According to PBEsol, α-cristobalite SiO$_2$ [P4$_1$2$_1$2] (applied [110]–[001] shear of +2.25%) has a strain energy E$_s$ of 1.637 meV atom⁻¹ and a shear stress component of 1.588 GPa.

At the MACE-MPA-0 (machine-learned potential) level, WTa$_3$C$_4$ [P-1] (C2/m chemical order, 42% hetero-pairs) shows a mean atomic volume of 11.0 Å3/atom.

According to r2SCAN+rVV10, Ag2Sn2C3 [R3m] has a DOS within ~0.2 eV of E$_F$ of 0.230 states/eV per atom.

According to r²SCAN, AlCo$_2$W [P4/mmm] has a DOS within ~0.2 eV of E$_F$ of 0.367 states/eV per atom and a Fermi-surface average of v$_F$ of 4.635 10⁵ m/s.

At the r²SCAN level, MoW$_2$TaSe$_8$ [P3m1] shows a DOS within ~0.4 eV of E$_F$ of 0.187 states/eV per atom.

According to PET-OMAD-S (machine-learned potential), MoWTaAs$_3$ [P3m1] has a mean atomic volume of 16.2 Å3/atom.

According to PBE, Ru$_2$PbBaO$_6$ [I-42m] has an E$_{form}$ of -1.35 eV/atom.

According to PBEsol, HfSiO$_4$ [Cmmm] (in the unit cell of TiSiO$_4$) has a static relative permittivity of 16.6. In experiments on unstrained HfSiO4 (amorphous), the static permittivity is 15.

At the PET-MAD-S 1.6 (machine-learned potential) level, BiReO$_4$ [Cmcm] (-3% uniaxial strain parallel to [001]) shows a strain energy E$_s$ of 7.036 meV atom⁻¹ and a σ$_{uniaxial}$ (tensile > 0) of -5.792 GPa.

At the PBEsol+D3(BJ) level, Ga4Se3S [P3m1] shows a calculated VBM–CBM gap of 0.90 eV.

At the HSE06 level, a two-dimensional structure of Ga$_4$TeSe$_2$S shows a calculated minimum direct band gap of 2.503 eV.

At the PBE level, Sn$_2$Cu$_3$Ni$_3$ [R-3m] (P = 16 GPa) shows a volume strain ε$_V$ of -8.809 %.

According to PBEsol, GaCuS$_2$ [R-3m] has a mean atomic volume of 15.2 Å3/atom. Experimentally, GaCuS2 (I-42d) has a volume of 18.75 Å³/atom (diffraction).

According to PBE, GaIn$_2$P$_2$Sb [I4mm] has a unit-cell parameter a of 4.054 Å, a unit cell dimension c of 16.70 Å, a mass density of 5.845 g cm⁻³ and an average nearest-neighbor distance ⟨d$_{NN}$⟩ of 2.653 Å.

At the PBE+D3(BJ) level, InGaAsSb [R3m] shows a Θ$_D$ (elastic) of 221.0 K.

According to PBEsol, half-Heusler TiPtGe [F-43m] (+1% biaxial strain in the (111) plane, other dimensions held) has a strain energy E$_s$ of 4.110 meV atom⁻¹ and an average in-plane stress (tensile positive) of 3.725 GPa.

According to PET-OMat-S (machine-learned potential), Rb2LiTe3 [Cmcm] has a mean atomic volume of 44.5 Å3/atom.

According to PBEsol, SnCuAg$_2$ [Pmn2$_1$] (biaxially strained by +1.6% in the (100) plane) has a DOS within ~0.2 eV of E$_F$ of 0.279 states/eV per atom, a strain energy E$_s$ of 2.820 meV atom⁻¹ and an average in-plane stress (tensile positive) of 1.759 GPa.

At the r²SCAN level, Ag2ZnSiH8 [P3m1] (on the lattice of Ag2ZnGeH8) shows a DOS within ~0.4 eV of E$_F$ of 0.126 states/eV per atom.

According to PBE+D3(BJ), zeta′-SnAu$_5$ (remark: doubtful: it includes the strain energy of another functional's geometry) has an E$_{form}$ of -0.05 eV/atom. Experimentally, SnAu5 (R32) has a formation enthalpy of -34.8 kJ/mol (ζ′, hcp).

At the GFN1-xTB (tight binding) level, Al$_2$Ga$_3$PAs$_4$ [R3m] (+2% [0001] uniaxial strain, lateral dimensions fixed) shows a strain energy E$_s$ of 3.187 meV atom⁻¹ and a σ$_{uniaxial}$ (tensile > 0) of 2.174 GPa.

According to vdW-DF, RhIr3O8 [Cmmm] (remark: without LO-TO splitting) has a top zone-centre optical mode of 706 cm⁻¹.

At the PBE level, 8H-SiC [P6$_3$mc] (-1.6% uniaxial strain parallel to [1-100]) shows a unit-cell parameter a of 3.061 Å, a unit cell dimension c of 20.27 Å, a mass density of 3.208 g cm⁻³, an average nearest-neighbor distance ⟨d$_{NN}$⟩ of 1.879 Å, a minimum distance from C to its nearest neighbors of 1.878 Å and a largest C–ligand distance in the first coordination shell of 1.901 Å. Measurements on unstrained SiC (6H, P63mc) find a density of 3.217 g/cm³ (X-ray). Measurements on unstrained SiC (8H, P63mc) find a = 3.078, c = 20.108 Å.

According to rSCAN, ZrHfPbBaO$_6$ [Pmmm] (-2% uniaxial strain parallel to [010]) (remark: doubtful) has a harmonic mean of the directional hole effective masses of 1.528 m0.